Formula	Symmetry	Case	Functional	Remark	Theoretical electronic band gap [eV]	measured
thortveitite-type Y₂Si₂O₇	-	uniaxial strain ε = +1% along [001]	HSE06@PBE	-	6.7	-
GeGa3SbS7	P3m1	-	HSE03	-	0.0	-
CdRb₄AsP	R3m, No. 160	at the lattice parameters of K₄CdAsP	r2SCAN+D3(BJ)	-	1.1	-
InGa3As4	P-43m	-2.4% biaxial strain in the (001) plane	HSE06+D3(BJ)-ATM	-	1.1	In0.25Ga0.75As (alloy, F-43m): band gap = 1.18 eV (film, strained on GaAs, optical measurement)
WSSe	P-3m1, No. 164	+2% [11-20] uniaxial strain, lateral dimensions fixed	GFN1-xTB (tight binding)	-	1.5	WSSe (P3m1): optical gap = 1.89 eV (film, 1 layer, 4 K, reflectance contrast and photoluminescence)
MgB₂H₈	P4₂nm, No. 102	(100) biaxial strain, ε = -0.5%	HSE06@PBE	-	6.6	-
SnGeO₄	P-42₁m, No. 113	-	HSEsol	-	2.8	-
GaIn₃P₄	P-4m2, No. 115	(001) biaxial strain, ε = -0.8%	HSE06@PBE	-	1.3	In0.75Ga0.25P (P63mc): band gap = 1.6 eV (nanostructure, 10 K, photoluminescence assigned to band-to-band emission)
GeHf₃O₈	Pmmm, No. 47	-	LAK	-	2.2	-
alpha-cristobalite SiO₂	-	-	DFT (PBE)	-	5.5	SiO2 (phase not stated): band gap = 8.8 eV
PbSnO₃	Amm2, No. 38	(001) biaxial strain, ε = -3.6%	hybrid DFT (HSE06)	-	3.3	unstrained PbSnO3 (Fd-3m): band gap = 2.8 eV (powder, UV-vis diffuse reflectance)
Al₂GaInSe₆	R3, No. 146	uniaxial strain ε = +1% along [11-20]	GW (G0W0 from PBEsol)	doubtful: the step to a band edge, which was taken from another method's bands, may not hold here	0.8	-
Li2PbTeO6	R3	-	hybrid DFT (HSE06)	-	2.1	-
B1 MgO	-	-	PBE+D3(BJ)	-	4.8	band gap = 7.8 eV (direct)
zinc-blende BP	-	-	GW (G0W0 from PBE)	-	1.9	band gap = 2.0 eV (adamantine, 300 K)
IrCo	R-3m, No. 166	-	DFT (PBEsol)	not the ground state	0.0	-
NbAlBa₂O₆	P4/mmm, No. 123	-	DFT (PBEsol)	-	0.4	-
TiZrS₆	-	2D sheet	hybrid DFT (HSE06)	-	1.5	-
Li8SiGeO8	Amm2	+1.6% uniaxial strain along [010], other dimensions held	GLLB-SC	-	7.8	-
SnNiLa₂O₆	Fm-3m, No. 225	under an applied pressure of 10 GPa	hybrid DFT (HSE06)	-	2.6	-
2H-GaAs	-	+2.4% (0001) biaxial strain, out-of-plane dimension fixed	DFT (PBEsol)	-	0.0	unstrained GaAs (F-43m): band gap = 1.43 eV (bulk)
S	P3221	-1.5% uniaxial strain along [1-100]	hybrid DFT (HSE06)	-	2.7	unstrained S (native sulfur, Fddd): band gap = 2.6 eV (approximate)
YIn2N3	C2/c	-4.5% biaxial strain in the (001) plane	BLYP	-	1.2	-
wurtzite GaN	-	(0001) biaxial strain, ε = +1%	GW (G0W0 from PBE)	-	3.0	unstrained GaN (P63mc): band gap = 3.39 eV (bulk)
ReWO₆	P4/mmm, No. 123	under an applied pressure of 12 GPa	DFT (PBE)	-	0.0	-
Cr3CuN	P-4m2	on the lattice of Cr3AgN	DFT (PBEsol)	-	0.0	-
NiFe	R-3m	-2% uniaxial strain along [11-20]	DFT (PBE)	-	0.0	-
RuZrB	P-62m, No. 189	-	DFT (PBE)	-	0.0	-
Cu₄Ni	C2/m, No. 12	(100) biaxial strain, ε = -1%	DFT (LDA)	-	0.0	unstrained Cu0.8Ni0.2 (alloy): band gap = 0 eV (metallic, no gap)
fluorite-type MgF₂	-	-	PBE0	-	9.1	MgF2 (P42/mnm): optical gap = 11.8 eV (single crystal)
CdTi₂Si	Imma, No. 74	-	DFT (r2SCAN)	-	0.0	-
Si₅C₄Ge	P3m1, No. 156	-	GFN1-xTB (tight binding)	-	0.0	-